Calculated properties

## ZnPbF₄ (space group Cmmm, No. 65)
SevenNet-0 (machine-learned potential) results
E_f: -2.26 eV atom⁻¹

## SnHf3O8 (space group P3m1)
GGA-PBEsol results
unit cell dimension a: 6.306 Å
lattice parameter c: 10.29 Å
crystal density: 3.665 g/cm3
mean nearest-neighbour distance: 1.928 Å
shortest center-to-vertex distance in the Hf coordination polyhedron: 1.923 Å
longest center-to-vertex distance in the Hf coordination polyhedron: 1.935 Å

## CrB-type YSi (space group Cmcm), +2.4% biaxial strain in the (100) plane
RPBE results
volume: 22.8 Å3/atom

## Hf3CoNiSi3 (space group Amm2), +1.6% biaxial strain in the (001) plane, other dimensions held
SevenNet-0 (machine-learned potential) results
E(ε) − E(0): 8.636 meV per atom
half-trace of the in-plane stress tensor (compression negative): 5.441 GPa

## Ga₄AsSb₃ (space group Amm2, No. 38)
DFT-LDA results
remark: doubtful: it includes the strain energy of another functional's geometry
E_f: -0.15 eV atom⁻¹

## gallium(II) selenide, ultrathin sheet, uniaxial strain ε_xx = +0.8%, x ∥ shortest lattice vector
GGA-PBEsol results
mean nearest-neighbour distance: 2.455 Å
thickness between the outermost atoms: 4.800 Å
shortest center-to-vertex distance in the Se coordination polyhedron: 2.468 Å
longest center-to-vertex distance in the Se coordination polyhedron: 2.474 Å
in-plane transverse strain: -0.201 %

## cubic SrTiO3 (space group Pm-3m), -1.2% uniaxial strain along [110]
GGA-PBEsol results
remark: without LO-TO splitting
highest optical phonon frequency at Γ: 551 1/cm
experiment: unstrained SrTiO3 (cubic perovskite, Pm-3m): highest zone-centre phonon 546 cm⁻¹ (earlier experimental reports)

## ReMoS₃Se (space group P3m1, No. 156), ε_biax = -1% in the (0001) plane
optB88-vdW results
near-Fermi-level density of states (DOS, window half-width ≈ 0.2 eV): 0.367 states/eV per atom

## Sr2ZrRuO6 (space group I4/m), -2% biaxial strain in the (001) plane
GGA-PBEsol results
near-Fermi-level density of states (DOS, window half-width ≈ 0.2 eV): 0.260 states/eV per atom
DOS spin polarization near E_F: -93.43 %
maximum local spin moment: 1.041 μ_B
E(ε) − E(0): 11.21 meV per atom
half-trace of the in-plane stress tensor (compression negative): -6.900 GPa

## AgRbO (space group P4/nmm, No. 129)
GGA-PBEsol results
average electron effective mass: 0.64 m_0

## WPbN₂Se₂ (space group P4mm, No. 99)
r²SCAN results
calculated energy band gap: 0.00 eV

## Fe3TeO6 (space group R3), +0.75% uniaxial strain along [0001]
SevenNet-0 (machine-learned potential) results
volume: 11.6 Å3/atom